DFT results

When InTe [Pnnm, #58] is calculated with HSE06@PBE, the theoretical band gap is 0.71 eV. Experimentally, InTe (I4/mcm) has a band gap of 0.22 eV (polycrystal, optical absorption).
When AlYO3 [R-3c, #167] is calculated with GLLB-SC, the theoretical band gap is 8.57 eV.
When TiO2-II (+1.6% uniaxial strain along [001]) is calculated with PW91, the theoretical band gap is 2.51 eV. Experiment gives TiO2 (Pbcn) a band gap of 3.18 eV (powder, nanostructure, valence-loss EELS and UV-VIS diffuse reflectance).
We ran PBE+D3(BJ) on AlGaInP3 [P3m1, #156] (+2.25% biaxial strain in the (11-20) plane, other dimensions held) and found that its theoretical band gap is 0.94 eV.
We ran GW (G0W0@PBE) on Sr2PdO3 [Immm] and found that its theoretical band gap is 1.67 eV.
When Sn3SSeTe [P3m1, #156] (on the lattice of Ge3SSeTe) is calculated with hybrid DFT (HSE06) (remark: doubtful: the step to a band edge, which was taken from another method's bands, may not hold here), the theoretical band gap is 0.00 eV.
When antimonselite (Sb2Se3) (-2.25% biaxial strain in the (100) plane, other dimensions held) is calculated with HSE06@PBE (remark: doubtful: the k-points may have missed a band edge, or a crossing of bands), the theoretical band gap is 1.29 eV. In the lab, unstrained Sb2Se3 (orthorhombic, Pnma) shows a band gap of 1.2 eV (0 K, approximate).
We ran r2SCANh on YGa2BN4 [P3m1, #156] and found that its theoretical band gap is 2.27 eV.
When cubic BaF2 (+1.6% uniaxial strain along [111], other dimensions held) is calculated with WC, the theoretical band gap is 6.71 eV. Measurements on unstrained BaF2 (Fm-3m) find a band gap of 10.6 eV.
When AlBiS3 [R3c, #161] is calculated with DFT-PBEsol, the theoretical band gap is 1.32 eV.
When AgCo6W3Nb3 [Cm, #8] (+2.25% shear strain between [010] and [001]) is calculated with DFT (r2SCAN), the theoretical band gap is 0.00 eV.
We ran DFT-PBEsol on Sn3TiS8 [R-3m, #166] and found that its theoretical band gap is 0.43 eV.
When Al4Ba [I4/mmm, #139] (at 2 GPa) is calculated with revPBE, the theoretical band gap is 0.00 eV.
We ran HSE06@PBE on BeO [P42/mnm] and found that its theoretical band gap is 9.05 eV. When BeO (P63mc) is measured, the band gap is 10.59 eV (ground-state structure, not zinc-blende).
When BaSrRuSnO6 [I-4] is calculated with DFT (r2SCAN), the theoretical band gap is 0.22 eV.
When InPS4 [I-4, #82] (+1% biaxial strain in the (001) plane) is calculated with DFT-PBE, the theoretical band gap is 2.37 eV. Measurements on unstrained InPS4 (I-4) find a band gap of 3.44 eV.
We ran HSE03 on WZn6O8 [Fm-3m, #225] (at 6 GPa) and found that its theoretical band gap is 0.00 eV.
We ran HSE06@PBE on InP and found that its theoretical band gap is 1.25 eV. As measured, it has a band gap of 1.35 eV (sphalerite, at Γ).
We ran PBE+D3(BJ) on CuSb2GaSe5 [P3m1] and found that its theoretical band gap is 0.00 eV.
When In2BrI [Cm] (+2% biaxial strain in the (001) plane, other dimensions held) is calculated with HSE06@PBE, the theoretical band gap is 1.07 eV.
We ran DFT-PBEsol on HgZn3S3Se [P3m1] and found that its theoretical band gap is 0.82 eV.
We ran DFT-PBEsol on TiSiO4 [F-43m, #216] (on the lattice of GeSiO4) and found that its theoretical band gap is 4.64 eV.
We ran HSE06@PBE on BiTaK2O6 [Fm-3m, #225] and found that its theoretical band gap is 2.42 eV.
We ran MS2 on Zn2As2O7 [C2/m, #12] and found that its theoretical band gap is 2.26 eV.